First-principles data

Co4Pt (space group Immm, orthorhombic), lattice fixed to that of Co4Ni; r2SCAN meta-GGA; magnetic moment: 1.51 μB/atom
Ti2CoPb (space group F-43m, cubic); r2SCAN+SOC; magnetic moment: 0.75 μB/atom
full-Heusler Co2FeSn; DFT (PBEsol); magnetic moment: 1.39 μB/atom [expt.: Co2FeSn (Fm-3m): saturation moment per atom = 1.295 μB (film, 5 K, magnetometry)]
CoNi2Cu (space group P4/mmm, tetragonal); PBEsol+SOC; magnetic moment: 0.68 μB/atom
Ti2Ge2O7 (space group C2/m, monoclinic), lattice fixed to that of Ti2Si2O7; AM05; magnetic moment: 0.18 μB/atom
Au8Mn3Cu (space group C2/m, monoclinic); r2SCAN meta-GGA; magnetic moment: 1.06 μB/atom
TiCr3N4 (space group Pm-3m, cubic); AM05 (remark: not the ground state); magnetic moment: 0.94 μB/atom
FeAl (space group Cmcm); PBEsol+SOC; magnetic moment: 0.83 μB/atom
Mg2Sc2MoWO8 (space group C2/m); DFT (PBEsol) (remark: not the ground state); magnetic moment: 0.00 μB/atom
YTi5Al4 (space group P4/mmm, tetragonal), lattice fixed to that of YSc5Al4; DFT-LDA; magnetic moment: 0.21 μB/atom
cubic CaFeO3 (space group Pm-3m, cubic), lattice fixed to that of SrFeO3; HSE06 hybrid DFT; magnetic moment: 0.80 μB/atom
MnNiGa (space group P63/mmc, hexagonal); MS-PBEl; magnetic moment: 1.19 μB/atom
PRhF6 (space group R-3); DFT (PBEsol); magnetic moment: 0.25 μB/atom
Co2Si (space group Fm-3m, cubic), lattice fixed to that of Ir2Si; DFT-LDA; magnetic moment: 0.35 μB/atom
FeCr2SnO6 (space group R3, rhombohedral); AM05; magnetic moment: 0.20 μB/atom
KIrF6 (space group R-3m); DFT-LDA; magnetic moment: 0.25 μB/atom
ScMnFe4 (space group F-43m, cubic); DFT (PBEsol); magnetic moment: 1.58 μB/atom
stannite-type Cu2CoGeSe4, lattice fixed to that of Cu2CoSnSe4; SCAN+rVV10; magnetic moment: 0.00 μB/atom
Nd2PtPdP2 (space group P-6m2, hexagonal), lattice fixed to that of La2PtPdP2; mBEEF; magnetic moment: 1.12 μB/atom
BaSrCu2Cr2As4 (space group C222, orthorhombic); DFT (PBEsol); magnetic moment: 0.59 μB/atom
InMnSn (space group P4/nmm, tetragonal); DFT (PBEsol); magnetic moment: 0.96 μB/atom
CoCu4 (space group C2/m, monoclinic); DFT-LDA; magnetic moment: 0.28 μB/atom
Sr2MnO2Cl2 (space group I4/mmm, tetragonal), ε_[001] = +1.6%, uniaxial; DFT-LDA; magnetic moment: 0.62 μB/atom
antiperovskite Mn4N (space group Pm-3m, cubic), ε = +1.5% along [001], all other strain components zero; r2SCAN+SOC; magnetic moment: 2.84 μB/atom [expt.: unstrained Mn4N (ε, Pm-3m): saturation moment per atom = 0.23 μB (extrapolated to 0 K)]
CrAlS3 (space group Cmc21, orthorhombic); r2SCAN+rVV10; magnetic moment: 0.60 μB/atom
MnZnCl2 (space group C2/m, monoclinic); PBEsol+SOC; magnetic moment: 0.00 μB/atom
Cs2MoBr5 (space group P4/mmm, tetragonal); HSE06 hybrid DFT (remark: not the ground state); magnetic moment: 0.38 μB/atom
Mn3HgTe4 (space group P1); r2SCAN+rVV10; magnetic moment: 0.00 μB/atom
Mn2AsPSe8 (space group P-1, triclinic); r2SCAN+SOC; magnetic moment: 0.40 μB/atom
ReFe4 (space group I4/mmm, tetragonal); SCAN; magnetic moment: 1.94 μB/atom
FeGe2 (space group I4/mcm, tetragonal); PBEsol+SOC; magnetic moment: 0.40 μB/atom
BaMnGe (space group P4/nmm, tetragonal), (100)-plane biaxial strain: -1%; DFT (PBEsol); magnetic moment: 0.76 μB/atom